DFT results

Crystal	Space group	Case	Theory	Remark	Result	measured
SnGe3SSe3	#6	-	HSE03	-	calculated band gap 1.11 eV	-
cadmium iodide	-	point defect Tl_Cd in a sheet, site fraction 1/12	BLYP+D3(BJ)	-	total magnetic moment per cell 0.972 μB; largest on-site spin moment 0.194 μB	-
Mo2ReS3Se3	#8	nanosheet, 1L	r2SCAN+D3(BJ)	doubtful: the average over energy may be far from the value at the Fermi level itself, and can even change the other way	DOS near EF (about ±0.2 eV) 0.501 states/eV per atom	-
silver copper sulfide	#63	(100)-oriented surface, 5.8-Å-thick slab	DFT (LDA)	doubtful: it includes the strain energy of another functional's geometry	E_surf 0.58 J/m2	-
In2Al2P3As	#25	-	DFT (r2SCAN)	-	average high-frequency dielectric constant 8.691; directionally averaged long-wavelength refractive index 2.948	-
MoRu	#187	-	DFT (r2SCAN)	-	lattice constant a 2.753 Å; unit cell dimension c 4.427 Å	-
Hf2SSe2Te	#156	point defect I_Se (site 2 of 2), 25% I substitution	r2SCAN+D3(BJ)-ATM	-	DOS near EF (about ±0.4 eV) 0.244 states/eV per atom	-
ordered Si0.5Sn0.5	#44	(100)-oriented surface, H-capped slab of thickness 8.4 Å	SCAN	-	calculated band gap 1.32 eV	-
HfTi2	#12	(110)-oriented surface, 11.5-Å-thick slab	DFT (PBE)	-	DOS near EF (about ±0.2 eV) 1.206 states/eV per atom	-
In2GaTe2Se	#156	-	DFT (PBEsol)	-	DOS near EF (about ±0.2 eV) 0.372 states/eV per atom	-
CuZn2As2O8	P-1	-	DFT (r2SCAN)	-	largest on-site spin moment 0.688 μB	-
Ba2HfZrS6	#14	-	DFT (r2SCAN)	-	CBM effective mass 0.32 m0	-
Al5GaN6	P31m	(10-10) surface, 14.1 Å film	SevenNet-l3i5 (machine-learned potential)	-	E_surf 2.22 J/m2	-
alpha-tin	#227	-	SevenNet-0 (machine-learned potential)	-	cell volume per atom 36.6 A^3/atom	volume 34.19 Å³/atom (diffraction)
CrO3	Ama2	-	GW (G₀W₀@PBE)	-	calculated band gap 3.99 eV	optical gap 2.0 eV
Fe4Co	#87	(110)-oriented surface, 13.5-Å-thick slab	MEAM (force field)	-	E_surf 2.45 J/m2	-
Al2PAs	R3m	-	DFT (PBE)	-	CBM effective mass 0.32 m0	-
AgCuIn2S4	I-4	-	PBE+D3(BJ)	-	calculated HOMO-LUMO energy gap ΔEHL 0.000 eV	-
Ga4AsPSb2	Pm	neutral P interstitial, 32-atom cell	DFT (r2SCAN)	-	largest displacement magnitude among host-lattice atoms 1.435 Å	-
ordered Si0.5Ge0.5	#8	point defect As_Ge (site 3 of 6), site fraction 1/18	DFT (PBEsol)	-	calculated HOMO-LUMO energy gap ΔEHL 0.000 eV	-
Hf2PS2Cl	Pm	sheet, 2 layers	PBE+D3(BJ)	-	energy of cleavage 0.41 J/m2	-
WMoSe4	P-6m2	neutral W vacancy, 24-atom cell	optB86b-vdW	doubtful	total magnetic moment per cell 0.481 μB; largest on-site spin moment 0.069 μB	-
CoCuO4	#65	point defect Zn_Cu, site fraction 1/4	DFT (PBEsol)	-	ΔE_sub -0.91 eV	-
pyrite-type nickel disulfide	#205	(001)-oriented surface, 11.0-Å-thick slab	DFT (r2SCAN)	doubtful: it includes the strain energy of another functional's geometry	E_surf 0.16 J/m2	-